First-principles data

| Compound | Space group | System | Theory | Remark | Result | experimental value |
|---|---|---|---|---|---|---|
| Nb₇Ge | Pm3̄, #200 | - | GGA-PBEsol | - | E_f -0.17 eV per atom | - |
| SrBa₂Sb₂ | P3̄m1, #164 | - | r²SCAN | without LO-TO splitting | highest-frequency Γ mode without LO–TO splitting 119 1/cm | - |
| ordered Sn₀.₇₅Ge₀.₂₅S₀.₅Se₁.₅ | P3m1, #156 | -1.6% isotropic strain within the (0001) plane | LDA | - | theoretical energy gap 0.00 eV | - |
| ordered WNbTe₂.₅Se₁.₅ | Pm, #6 | - | r2SCAN+rVV10 | - | density of states within about 0.4 eV of the Fermi energy 0.421 states/eV per atom | - |
| L10 NiMn | P4/mmm, #123 | - | r²SCAN | without LO-TO splitting | highest-frequency Γ mode without LO–TO splitting 263 1/cm | - |
| TiTeH₂ | R3̄m, #166 | - | r2SCAN+rVV10 | - | density of states within about 0.2 eV of the Fermi energy 0.179 states/eV per atom | - |
| InLaF₆ | Fm3̄m, #225 | - | PET-MAD-S 1.6 (machine-learned potential) | - | E_f -3.58 eV per atom | - |
| Cr₂FeS₄ | C2/m, #12 | - | GGA-PBEsol | - | minimum optical phonon frequency ω_min at the Γ point (imaginary modes negative) 121.7 1/cm | - |
| ScLaC | Pmmn, #59 | - | GGA-PBEsol | - | theoretical energy gap 0.00 eV | - |
| In₂Ti₄CO | P3̄m1, #164 | - | r²SCAN | - | electrical resistivity at 300 K 60.6 μΩ cm | - |
| Bi₃In₄Sb | P4̄3m, #215 | - | r²SCAN | - | mass per unit volume 6.647 g/cm3; mean nearest-neighbour distance 2.885 Å; unit-cell edge length a 6.707 Å; average distance between Sb and its 4 nearest neighbours 2.864 Å; average distance between Bi and its 4 nearest neighbours 2.918 Å | - |
| GaNaCs₂H₆ | Fm3̄m, #225 | - | r²SCAN | - | mass per unit volume 3.836 g/cm3; mean nearest-neighbour distance 2.116 Å; unit-cell edge length a 8.578 Å; avg. NN distance at the Ga site (6 neighbors) 1.794 Å | - |
| CO₂ | R3̄m, #166 | - | LDA | - | theoretical lowest direct bandgap 7.452 eV | - |
| NbHf₂Sb | P4/mmm, #123 | - | HISS | - | theoretical energy gap 0.00 eV | - |
| ZrS₂ | P6₃mc, #186 | +2% uniaxial deformation along [112̄0] | rVV10 | - | minimum optical phonon frequency ω_min at the Γ point (imaginary modes negative) 22.23 1/cm | - |
| InGaSTe2 | Cc | -1.5% biaxial strain in the (001) plane, other dimensions held | r²SCAN | without LO-TO splitting | highest-frequency Γ mode without LO–TO splitting 372 1/cm | - |
| CrYF₆ | R3̄, #148 | -1.5% isotropic strain within the (0001) plane | PBE0 | without LO-TO splitting | highest-frequency Γ mode without LO–TO splitting 647 1/cm | - |
| KS | Immm, #71 | - | HSE | - | volume per atom 33.2 Å³/atom | - |
| Sn₂Ge₄Se₂Te₃S | Cm, #8 | - | MACE-MPA-0 (machine-learned potential) | - | K_0 31 GPa | - |
| RhB | I4₁md, #109 | - | r²SCAN | - | in-plane ρλ product 18.54 10⁻¹⁶ Ω m²; ρ_0 × λ (∥ c) 18.80 10⁻¹⁶ Ω m² | - |
| Sr₃Ba₃P₃ICl₂ | Cm, #8 | - | r²SCAN | - | theoretical energy gap 1.68 eV | - |
| PbPt₄ | I4/m, #87 | - | HSE12s | - | minimum optical phonon frequency ω_min at the Γ point (imaginary modes negative) 81.69 1/cm | - |
| Bi₃YO₄Se₂ | Amm2, #38 | +1% (001) biaxial strain, out-of-plane dimension fixed | r²SCAN | - | minimum optical phonon frequency ω_min at the Γ point (imaginary modes negative) 29.05 1/cm; ε_∞ (isotropic average) 9.093; polarization-averaged long-wavelength refractive index 3.015 | - |
| AuScBa₂O₄ | P4/mmm, #123 | - | r²SCAN | - | static ε_r 18.9 | - |
| SrLiNaSiO₄ | I4̄, #82 | -1% isotropic strain within the (001) plane | GW (G0W0 from PBE) | - | theoretical energy gap 7.09 eV | - |
| ZrZnGa2 | P4/mmm | - | r²SCAN | - | e-ph resistivity at 300 K (I ∥ ab) 7.877 μΩ cm; c-axis resistivity due to electron-phonon scattering at 300 K 7.215 μΩ cm; total EPC strength λ 0.231; mean free path l_e of conduction electrons at 300 K 19.05 nm | - |
| FeB-type HfSi | - | +1.5% isotropic strain within the (100) plane | r²SCAN | - | volume per atom 17.2 Å³/atom | unstrained HfSi (Pnma): volume = 16.97 Å³/atom (diffraction) |
| CdMg2O3 | P3m1 | - | MACE-MPA-0 (machine-learned potential) | - | volume per atom 13.7 Å³/atom | - |
| Ta2PtPd | Cmmm | +1.5% biaxial strain in the (001) plane | BLYP | - | minimum optical phonon frequency ω_min at the Γ point (imaginary modes negative) 45.95 1/cm | - |
| ordered Mo₀.₅W₀.₅O₃ | P1̄, #2 | - | HISS | doubtful | directionally averaged hole effective mass (harmonic mean) 1.494 mₑ | - |
| Mo₃N₂ | R3̄c, #167 | - | GGA-PBEsol | - | minimum optical phonon frequency ω_min at the Γ point (imaginary modes negative) 142.2 1/cm; e-ph resistivity at 300 K (I ∥ ab) 32.26 μΩ cm; c-axis resistivity due to electron-phonon scattering at 300 K 54.44 μΩ cm; total EPC strength λ 0.674; mean free path l_e of conduction electrons at 300 K 3.206 nm | - |
| YBaSe₂F | P4/mmm, #123 | - | HSE | - | theoretical lowest direct bandgap 2.701 eV; directionally averaged hole effective mass (harmonic mean) 0.440 mₑ | - |